| Crystal | Space group | System | Functional | Average volume per atom [Å³/atom] | experimental value |
|---|---|---|---|---|---|
| TiO₂ | C2/c | - | PBEsol | 16.3 | TiO2 (P42/mnm): volume = 10.38 Å³/atom (diffraction) |
| LuScNi₁₂P₇ | P6̄ | - | PBE | 12.1 | - |
| SrTiO₃ | P6₃/mmc | (0001) biaxial strain, ε = +3.6% | r²SCAN+D3(BJ) | 12.9 | unstrained SrTiO3 (Pm-3m): volume = 11.91 Å³/atom (diffraction) |
| Ti₅C₂N₃ | I4/mmm | - | PBE | 9.8 | - |
| ordered InTe₀.₁₂₅S₀.₃₇₅Se₀.₅ | P3m1 | -1% uniaxial deformation along [11̄00] | r²SCAN+D3(BJ) | 29.0 | - |
| rutile GeO2 | P42/mnm | -1.2% uniaxial strain along [001] | rSCAN | 9.3 | unstrained GeO2 (P42/mnm): volume = 9.23 Å³/atom (diffraction) |
| hexagonal Ni₂In | P6₃/mmc | pressurized to 8 GPa | MACE-MPA-0 (machine-learned potential) | 13.4 | Ni2In (P63/mmc) at ambient pressure: volume = 13.56 Å³/atom (diffraction) |
| Ge₄Si₃ | R3m | (0001) biaxial strain, ε = -3.6% | PBE | 21.1 | - |
| NaBr₂F | P4/mmm | - | PET-MAD-S 1.6 (machine-learned potential) | 23.8 | - |
| LaPd₂Ge₃ | P6/mmm | - | PBE | 19.5 | - |
| LaHg2 | P6/mmm | - | PBE | 27.1 | volume = 25.83 Å³/atom (diffraction) |
| α-SnO | - | - | rev-vdW-DF2 | 17.9 | volume = 17.46 Å³/atom (diffraction) |
| K2OsMoO6 | P4/mmm | - | PET-OMat-S (machine-learned potential) | 12.3 | - |
| VNb₃N₄ | R3̄m | pressurized to 5 GPa | PET-OMat-S (machine-learned potential) | 10.3 | - |
| zinc-blende SiGe | F-43m | +0.8% biaxial strain in the (110) plane | WC | 21.7 | - |
| La₂ScAlO₆ | I4/m | -1% uniaxial deformation along [100] | PBEsol | 11.8 | - |
| ordered HgS₀.₅Se₀.₅ | R3̄m | - | PET-OMAD-S (machine-learned potential) | 21.5 | - |
| Sn₃Si₄Ge₇ | R3m | (0001) biaxial strain, ε = +1.6% | PBE | 25.9 | - |
| InNbO₂Te₂ | P2₁ | +2% uniaxial deformation along [001] | PET-OMat-S (machine-learned potential) | 23.3 | - |
| YTaO₄ | I4̄m2 | - | vdW-DF2 | 15.6 | YTaO4 (P2/c): volume = 12.25 Å³/atom (diffraction) |
| SnTi3O8 | P3m1 | - | LDA | 24.9 | - |
| ZrAlN₂ | P3̄m1 | - | PBE | 10.6 | - |
| GaP | R3̄m | (112̄0) biaxial strain, ε = +1% | PET-OMAD-S (machine-learned potential) | 20.4 | unstrained GaP (F-43m): volume = 20.24 Å³/atom (diffraction) |
| orthorhombic SrSnO₃ | Pnma | - | rigid-ion Morse (force field) | 13.4 | volume = 13.07 Å³/atom (diffraction) |